First-principles data

| crystal | space group | case | method | remark | VBM depth below vacuum [eV] | experiment |
|---|---|---|---|---|---|---|
| rutile titanium(IV) oxide | - | (110)-oriented surface, 6.5 Å thin film | SCAN | - | 7.87 | ionisation energy = 8 eV ((110) face) |
| Bi2S2Se | - | neutral Se vacancy in a sheet, 35-atom cell | PBEsol | - | 5.55 | - |
| Sr2Bi2O2Te3 | C2/m | (010) surface, 4.2 Å film | r2SCAN+D4 | - | 5.04 | - |
| K2CuIrH6 | P-3m1 | (11-20)-oriented surface, 11.3 Å thin film | LDA | - | 3.65 | - |
| ordered Cs0.2Rb0.8Br | I4/mmm | (110)-oriented surface, 13.9 Å thin film | optB88-vdW | - | 5.89 | - |
| TiVO4 | P21/m | (010) surface, 5.5 Å film | HISS | doubtful | 7.43 | - |
| nickel tungsten oxide | P21/c | (010)-oriented surface, 9.3 Å thin film | PBEsol | - | 6.61 | - |
| zirconium(IV) oxide | C2/m | (010)-oriented surface, 7.4 Å thin film | HSE06 | - | 7.25 | - |
| Ca2MoO5 | C2 | (100)-oriented surface, 4.3 Å thin film | LDA | - | 5.12 | - |
| ordered MoS1.5Te0.5 | Pmc21 | sheet, 1L nanosheet | sX-LDA | doubtful | 6.47 | - |
| ZrS2Br2 | - | neutral sulfur on the bromine site in a sheet, 30 atoms per supercell | r2SCAN | doubtful | 6.35 | - |
| PbSnS2 | C2/m | (010)-oriented surface, 8.2 Å thin film | WC | doubtful: the cells may differ in a second way, such as a distortion that only some of them made, so their differences needn't come from the stated change | 4.37 | - |
| Hg2ZnSe3 | P3m1 | (11-20)-oriented surface, 10.5 Å thin film | HSE06 | - | 5.92 | - |
| wolframite-type magnesium molybdate | - | (001)-oriented surface, 7.3 Å thin film | HSE06 | - | 8.32 | - |
| diindium trisulfide | Fddd | (010)-oriented surface, 10.7 Å thin film | mBEEF | - | 6.45 | - |
| B2PSb | R3m | (11-20)-oriented surface, 6.9 Å thin film | PBEsol | - | 5.14 | - |